Computed values

WS₂, free-standing 2D crystal, +1% biaxial strain in its plane by GFN1-xTB (tight binding) → energy difference ΔE with respect to the unstrained lattice 2.534 meV atom⁻¹, avg. in-plane σ2D (tension > 0) 1.339 N/m
C [R3̄m, No. 166], +0.5% uniaxial strain along [11-20] by LDA → volume per atom 9 Å^3/atom [experiment: unstrained C (Fd-3m): volume = 5.67 Å³/atom (293 K, diffraction)]
Pb₂BiNbO₆ [P4/mmm, No. 123], at 2 GPa by r2SCAN → cell length a 4.217 angstrom, unit cell dimension c 8.412 angstrom, volumetric mass density 9.016 g/cm3, average nearest-neighbor distance 2.224 angstrom, shortest Pb–neighbor distance in the first coordination shell 2.973 angstrom, longest Pb–X distance (X = first-shell neighbor) 2.987 angstrom
AgCuO [Cmcm, No. 63], +1.5% biaxial strain in the (100) plane by PBE+D3(BJ) → mh* (harmonic average over directions) 0.895 m_0
RhNiAuZn [F4̄3m, No. 216] by PET-OMat-S (machine-learned potential) → elastic stiffness constant C11 154.7 GPa, elastic stiffness constant C12 169.9 GPa, elastic stiffness constant C44 90.65 GPa
La₂ZrN₂S₂ [P6̄m2, No. 187] by r2SCAN → electron band mass 0.39 m_0
PbLi6Sc [R-3m] by PET-OMat-S (machine-learned potential) → elastic stiffness constant C44 4.97 GPa, VRH Poisson's ratio 0.338, longitudinal sound velocity vl (polycrystalline) 3.325 km/s, polycrystalline transverse sound velocity 1.643 km/s, elastic Debye temperature θD 203.2 K
Pt4GeSi [P-6m2] by LDA (remark: doubtful: it includes the strain energy of another functional's geometry) → formation energy -0.3 eV atom⁻¹